Computed values

When In2AlAsSb2 [P3m1, #156] is calculated with PBEsol, the computed VBM–CBM gap is 0.0 eV.

Experimentally, unstrained YSi (Cmcm) has a band gap of 0 eV (metallic, no gap). We ran PBE on CrB-type yttrium monosilicide [Cmcm, #63] (+2.4% (100) biaxial strain) and found that its computed VBM–CBM gap is 0.0 eV.

We ran HSE06@PBE on Sn3SiO8 [Immm, #71] (ε_biax = +2.25% in the (001) plane, all other strains zero) and found that its computed VBM–CBM gap is 2.7 eV.

Measurements on unstrained ZnS (2H, P63mc) find a band gap of 3.91 eV (2 K, gap at Gamma). We ran HSE06@PBE on wurtzite ZnS [P63mc] (+1.2% biaxial strain in the (0001) plane) and found that its computed VBM–CBM gap is 3.2 eV.

When nickel mercury fluoride (NiHgF3) [Pm-3m, #221] (nonmagnetic calculation) is calculated with SCAN, the computed VBM–CBM gap is 0.0 eV.

When rock-salt sodium hydride is calculated with GW (G₀W₀@PBE), the computed VBM–CBM gap is 6.1 eV.

As measured, NbN (phase not stated) at ambient pressure has a band gap of 0 eV (a metal, no gap). We ran AM05 on WC-type niobium mononitride [P-6m2, #187] (6 GPa) and found that its computed VBM–CBM gap is 0.0 eV.

When SnSiC2 [P-4m2] (+0.5% biaxial strain in the (100) plane) is calculated with GW (G₀W₀@PBE), the computed VBM–CBM gap is 1.6 eV.

When YNbO4 (C2/c) is measured, the optical gap is 4.4 eV (at an unstated temperature, from Tauc plots of transmittance, on a single crystal). We ran GW (G₀W₀@PBE) on YNbO4 (yttrium niobate) [P21, #4] (-0.8% (100) biaxial strain) and found that its computed VBM–CBM gap is 3.9 eV.

When tantalum niobium oxide (TaNbO5) [Pm, #6] ([001] axis strained by +3%, remaining dimensions unchanged) is calculated with vdW-DF-cx, the computed VBM–CBM gap is 1.5 eV.

We ran PBEsol on Ta3Nb3Sn2 intermetallic [Pmm2, #25] (uniaxially strained by +1% along [100]) and found that its computed VBM–CBM gap is 0.0 eV.

We ran HSE03 on GeBiSb3Te7 [P3m1] and found that its computed VBM–CBM gap is 0.6 eV.